First-principles data

According to DFT-PBEsol, In2Mg2Ba4Si3Ge [Fmm2, no. 42] (+1% [001] uniaxial strain) has a cell volume per atom of 29.9 Å^3/atom.

At the PW91 level, NiPdPt2Si4 [Pm, no. 6] ((001)-plane biaxial strain: +0.75%) shows a DOS near E_F (about ±0.2 eV) of 0.254 states/eV per atom.

According to DFT-PBEsol, V2AsPO8 [I-4, no. 82] has a net spin moment of 0.33 Bohr magnetons per atom.

At the rigid-ion Morse (force field) level, GeSi2O6 [C222, no. 21] (at 9 GPa) shows a cell volume per atom of 14.0 Å^3/atom.

At the DFT (LDA) level, Al3B5N8 [Pm, no. 6] shows a calculated bandgap energy of 2.13 eV.

At the DFT-PBE level, A15 Nb3Si [Pm-3n, no. 223] (remark: doubtful: it includes the strain energy of another functional's geometry) shows a formation energy from the elements of -0.35 eV/atom.

At the DFT-PBEsol level, LiPOS [P3m1] shows a cell volume per atom of 12.7 Å^3/atom.

According to DFT-PBEsol, TaGaBa2O6 [P4/mmm, no. 123] has a cell volume per atom of 13.1 Å^3/atom.

At the GFN1-xTB (tight binding) level, Si5GeN8 [Pm, no. 6] (+1.5% [100] uniaxial strain) shows a harmonic mean of the directional hole effective masses of 1.689 m₀.

According to DFT-PBE, Ca4PSbO [I4mm, no. 107] ((001)-plane biaxial strain: +0.8%) has a cell volume per atom of 24.5 Å^3/atom.

At the PBE+D3(BJ) level, LuAgK2Cl6 [Fm-3m, no. 225] (at 1 GPa) shows a cell volume per atom of 27.6 Å^3/atom.

According to DFT-PBE, Ni2Pt3Fe [Pmmm, no. 47] ((001)-plane biaxial strain: +0.5%) has an a of 2.731 angstrom, a unit-cell edge length b of 3.696 angstrom, a lattice constant c of 16.28 angstrom, a calculated density of 15.33 g/cc, a mean distance to the closest neighbouring atom of 2.656 angstrom and a minimum first-shell distance around Ni of 2.652 angstrom.

At the PET-OMat-S (machine-learned potential) level, W3Ta [Ama2, no. 40] (+0.75% [001] uniaxial strain) shows a strain energy of 0.665 meV/atom and a stress along the uniaxial loading direction (positive for tension) of 1.815 GPa.

According to PET-MAD-S 1.6 (machine-learned potential), GaScN2 [P4/mmm, no. 123] (remark: without LO-TO splitting) has a highest phonon wavenumber at q = 0 (without LO–TO splitting) of 575 cm⁻¹.

At the DFT-HSE06 level, InSc2YN4 [Pmm2, no. 25] shows a calculated bandgap energy of 1.82 eV.

At the DFT (LDA) level, Bi3AsSeTe5 [Cm, no. 8] shows a formation energy from the elements of -0.17 eV/atom.

At the rev-vdW-DF2 level, MoNb3S8 [Pmm2, no. 25] (+1% [001] uniaxial strain) (remark: doubtful) shows a DOS near E_F (about ±0.4 eV) of 0.576 states/eV per atom.

At the MACE-MPA-0 (machine-learned potential) level, Ru2TaTi [P4/mmm, no. 123] (at 8 GPa) shows a cell volume per atom of 14.7 Å^3/atom.

At the DFT (LDA) level, a sheet of VTe2 (remark: without LO-TO splitting) shows a highest phonon wavenumber at q = 0 (without LO–TO splitting) of 320 cm⁻¹.

At the SevenNet-0 (machine-learned potential) level, Mg2Li2NP [R3m, no. 160] (remark: without LO-TO splitting) shows a highest phonon wavenumber at q = 0 (without LO–TO splitting) of 498 cm⁻¹.

According to PET-OMat-S (machine-learned potential), Sn4SeSTe2 [P4/mmm, no. 123] has a cell volume per atom of 29.8 Å^3/atom.

At the DFT-PBEsol level, NiSi2 [Fm-3m] (-2.4% uniaxial strain along [001]) shows a frequency of the lowest Γ-point optical mode (negative values denote imaginary frequencies) of 309.8 cm⁻¹.

At the optB88-vdW level, Ge3S2Se [P-3m1, no. 164] shows a C44 of 62.36 GPa, a Poisson's ratio (Hill) of 0.206, a polycrystalline longitudinal sound velocity of 5.131 km s⁻¹, a transverse acoustic velocity v_T in polycrystalline form of 3.124 km s⁻¹ and a Debye temperature from elastic constants of 370.6 K.

At the HSE06@PBE level, chalcopyrite MgSiN2 [I-42d] (-1% uniaxial strain along [001]) shows a calculated min. direct gap of 4.974 eV. As measured, MgSiN2 (Pna21) has a smallest direct gap of 6.35 eV (film, optical transmittance).